| compound | symmetry | system | theory | remark | result | expt. |
|---|---|---|---|---|---|---|
| SrCuP | P6<sub>3</sub>/mmc | - | PBEsol | - | volume 20.2 Å³/atom | - |
| wurtzite ZnS | P63mc | -1% uniaxial strain along [0001] | PBEsol | without LO-TO splitting | top optical phonon 342 cm-1 | unstrained ZnS (F-43m): highest zone-centre phonon 278 cm⁻¹ (at 16 K, by Raman scattering) |
| rocksalt CsF | Fm-3m | pressurized to 2 GPa | TASK | - | hole mass (harmonic mean over directions) 2.007 m_e | - |
| ZrB<sub>2</sub> | P6/mmm | in the TaB<sub>2</sub> lattice | r²SCAN | - | resistivity from phonons at 300 K (in the basal plane) 3.145 μΩ cm; resistivity from phonons at 300 K (along c) 4.016 μΩ cm; electron-phonon coupling constant λ 0.110; electrons' mean free path at 300 K 68.96 nm | unstrained ZrB2 (AlB2 type, P6/mmm): resistivity 9.2 μΩ cm (293 K); unstrained ZrB2 (P6/mmm): resistivity 9 μΩ cm |
| rutile RuO<sub>2</sub> | - | +0.75% strain applied along the [110] axis | PBEsol | - | volume 10.3 Å³/atom | unstrained RuO2 (P42/mnm): volume 10.46 Å³/atom (diffraction) |
| cubic Li<sub>3</sub>Sb | - | - | r²SCAN | - | volume 17.4 Å³/atom | volume 17.75 Å³/atom (diffraction) |
| LiNi<sub>3</sub>H<sub>4</sub> | Pm-3m | - | PBEsol | - | density 6.358 g/cm³; mean distance to the nearest neighbour 1.828 Å; lattice constant a 3.656 Å; mean distance from Ni to its 6 nearest neighbours 1.828 Å; mean distance from Li to its 6 nearest neighbours 1.828 Å | - |
| B2 YZn | - | - | LAK | - | density of states within about 0.2 eV of the Fermi level 0.802 states/eV per atom; mean Fermi velocity 4.428 10⁵ m/s | - |
| B2 TiAl | Pm-3m | - | PBEsol | doubtful: the cell is unstable against strain in DFT | elastic constant C11 83.86 GPa; elastic constant C12 136.1 GPa; elastic constant C44 74.86 GPa | - |
| HgAl<sub>2</sub>C<sub>2</sub> | P-3m1 | - | r²SCAN | - | volume 13.2 Å³/atom | - |
| wurtzite SiGe | - | - | GFN1-xTB (tight binding) | - | volume 23.2 Å³/atom | - |
| rocksalt YS | Fm-3m | - | PBEsol | doubtful | phonon-limited resistivity at 300 K 19.5 μΩ cm | - |
| diamond cubic Si | - | - | GW (G₀W₀@PBE) | - | calculated band gap 1.05 eV | band gap 1.12 eV (diamond structure) |
| ilmenite-type MgGeO<sub>3</sub> | R-3 | pressurized to 8 GPa | LDA | - | volume 9.1 Å³/atom | MgGeO3 (R-3) at ambient pressure: volume 9.67 Å³/atom (diffraction) |
| half-Heusler TiCoSb | F-43m | +1.2% biaxial strain in the (001) plane | PET-OMAD-S (machine-learned potential) | - | energy relative to the unstrained cell 4.227 meV/atom; mean in-plane stress, positive in tension 3.392 GPa | - |
| fluorite-type LaH2 | Fm-3m | -1% biaxial strain in the (001) plane | PET-MAD-S 1.6 (machine-learned potential) | - | energy relative to the unstrained cell 0.932 meV/atom; mean in-plane stress, positive in tension -0.938 GPa | - |
| RuCu<sub>2</sub>Al | F-43m | - | MACE-MPA-0 (machine-learned potential) | - | volume 12.8 Å³/atom | - |
| α-Ca | - | - | PBEsol | - | volume 40.6 Å³/atom | volume 43.63 Å³/atom (299 K, diffraction) |
| rosiaite-type PbSb<sub>2</sub>O<sub>6</sub> | - | (0001) plane strained biaxially by +2% | PET-MAD-S 1.6 (machine-learned potential) | - | energy relative to the unstrained cell 9.942 meV/atom; mean in-plane stress, positive in tension 5.321 GPa | - |
| rocksalt PbTe | - | (001) plane strained biaxially by +2.25% | GFN1-xTB (tight binding) | - | energy relative to the unstrained cell 27.36 meV/atom; mean in-plane stress, positive in tension 6.090 GPa | - |
| rock-salt LaTe | Fm-3m | - | r²SCAN | - | calculated band gap 0.00 eV | band gap 0 eV (NaCl type, a metal, no gap) |
| InAlN<sub>2</sub> | R3m | - | vdW-DF-cx | - | calculated band gap 0.70 eV | Al0.5In0.5N (alloy, wurtzite, P63mc): optical gap 2.56 eV (film, sputtered on sapphire, degenerate n-type 10^20-10^21 cm-3, Burstein-Moss shifted) |
| InBPSb | R3m | - | PBEsol | - | bulk modulus 77 GPa | - |
| CdMgTe<sub>2</sub> | R3m | - | PBE | - | calculated smallest direct gap 1.233 eV | - |
| HfNbB2 | R-3m | - | PBE | - | density of states within about 0.2 eV of the Fermi level 0.383 states/eV per atom; mean Fermi velocity 6.299 10⁵ m/s | - |
| antifluorite K<sub>2</sub>Te | - | - | PBEsol | - | calculated smallest direct gap 2.218 eV | - |
| TiAg<sub>2</sub>Al | P4mm | - | r²SCAN | - | elastic Debye temperature 333.6 K | - |
| ZnTe | F-43m | - | PBEsol | - | shear modulus (Hill average) 24.47 GPa; Young's modulus (Hill average) 63.31 GPa; elastic constant C11 72.22 GPa; elastic constant C12 40.46 GPa; elastic constant C44 32.71 GPa; Poisson's ratio (Hill average) 0.293 | shear modulus 23.4 GPa, Young's modulus 61.1 GPa, C11 71.3 GPa (cubic), C12 40.7 GPa (cubic), C44 31.2 GPa (300 K), Poisson's ratio 0.3 (isotropic average of measured elastic constants) |
| NaTaN<sub>2</sub> | R-3m | (11-20) plane strained biaxially by -1.6% | PBEsol | - | Poisson's ratio (Hill average) 0.218; longitudinal speed of sound in a polycrystal 6.074 km/s; transverse speed of sound in a polycrystal 3.648 km/s; elastic Debye temperature 533.0 K | - |
| HfZrCO | P4/mmm | on the lattice of HfZrCN | PBEsol | - | resistivity times mean free path, ρλ (in the basal plane) 8.675 10⁻¹⁶ Ω m²; resistivity times mean free path, ρλ (along c) 7.857 10⁻¹⁶ Ω m² | - |
| β-cristobalite SiO<sub>2</sub> | I-42d | +1% strain applied along the [001] axis | PET-OMAD-S+D3(BJ) (machine-learned potential) | - | volume 14.5 Å³/atom | unstrained SiO2 (P3221): volume 12.56 Å³/atom (298 K, diffraction) |
| graphite (C) | P6<sub>3</sub>/mmc | (0001) plane strained biaxially by +1.2% | rev-vdW-DF2 | - | elastic constant C44 12.55 GPa; energy relative to the unstrained cell 8.757 meV/atom; mean in-plane stress, positive in tension 14.15 GPa; Poisson's ratio (Hill average) 0.172 | unstrained C (graphite, P63/mmc): C44 4 GPa (velocity of sound), Poisson's ratio 0.31 (polycrystal, 298 K, isotropic graphite, extrapolated to zero porosity) |